Computed values

1. TiIr3O8 (C2/m), under an applied pressure of 2.5 GPa: DFT-PBEsol distance from Ir to its farthest first-shell neighbor 2.006 angstrom, change in cell volume -0.894 %
2. ordered In0.25Ga0.75N (P3m1), uniaxially strained by -1.6% along [0001]: DFT-PBE calculated energy band gap 0.5 eV; vs measured: In0.25Ga0.75N (alloy, P63mc): band gap = 2.55 eV (film, 105 nm, 295 K, optical transmission)
3. BiPO4 (P21/c), on the lattice of BiAsO4: B3LYP calculated energy band gap 5.3 eV; vs measured: unstrained BiPO4 (P21/c): band gap = 3.87 eV (powder, diffuse reflectance)
4. K2CdFeF6 (P4/mmm): PBE+U V/N 16 Å³/atom
5. NbSn2S6 (P-3m1), under an applied pressure of 6 GPa: r2SCAN+rVV10 electronic density of states near the Fermi level (within about 0.2 eV) 0.238 states/eV per atom
6. ordered W0.5Mo0.5N (P-3m1): DFT-PBEsol unit-cell parameter a 2.832 angstrom, unit-cell edge length c 5.696 angstrom, mass per unit volume 12.92 g/cc, mean nearest-neighbour distance 2.166 angstrom, smallest first-neighbour distance of nitrogen 2.164 angstrom, distance from N to its farthest first-shell neighbor 2.172 angstrom
7. Sr4ScNbSe8 (C2/m), at 4 GPa: PET-OMAD-S (machine-learned potential) V/N 26 Å³/atom
8. ordered Ba0.5Ca0.5SnO3 (Amm2), lattice parameters set to BaCaTi2O6 values: DFT-r2SCAN effective mass of electrons 0.27 mₑ
9. fluorite calcium fluoride, uniaxially strained by -1% along [001]: MACE-MPA-0 (machine-learned potential) (remark: without LO-TO splitting) maximum zone-center phonon frequency (no LO-TO splitting) 299 cm^-1; vs measured: unstrained CaF2 (fluorite, Fm-3m): highest zone-centre phonon = 323 cm⁻¹ (single crystal, 300 K, Raman spectroscopy)
10. Sn4S7Se (R3m): DFT-PBE (remark: doubtful) ε∞ (isotropic average) 7.352, mean long-wavelength refractive index 2.711
11. Zn5SSe2Te2 (R3m): SevenNet-l3i5 (machine-learned potential) bulk modulus B0 52 GPa
12. ScLiZr2O6 (I-42m): RPBE (remark: doubtful: it includes the strain energy of another functional's geometry) formation enthalpy -2.8 eV/atom
13. half-Heusler LuNiSb (F-43m): DFT-PBEsol V/N 20 Å³/atom; vs measured: volume = 20.04 Å³/atom (diffraction)
14. SnPb4Se5 (I-4m2): PET-OMAD-S (machine-learned potential) formation enthalpy -0.3 eV/atom
15. GeZrO4 (Cmmm): DFT-r2SCAN hole effective mass (harmonic mean over directions) 1.704 mₑ, polycrystalline shear modulus in the Voigt-Reuss-Hill approximation 113.0 GPa, Young's modulus (Voigt–Reuss–Hill average) 291.0 GPa, VRH Poisson's ratio 0.287, longitudinal wave velocity of the polycrystalline aggregate 8.180 km s⁻¹
16. B20 cobalt monosilicide: GFN1-xTB (tight binding) polycrystalline shear modulus in the Voigt-Reuss-Hill approximation 73.74 GPa, Young's modulus (Voigt–Reuss–Hill average) 196.3 GPa, elastic constant C11 315.0 GPa, elastic constant C12 133.2 GPa, elastic constant C44 64.09 GPa, VRH Poisson's ratio 0.331; vs measured: C11 = 345.3 GPa (single crystal, 300 K), C12 = 131.3 GPa (single crystal, 300 K), C44 = 115.9 GPa (single crystal, 300 K)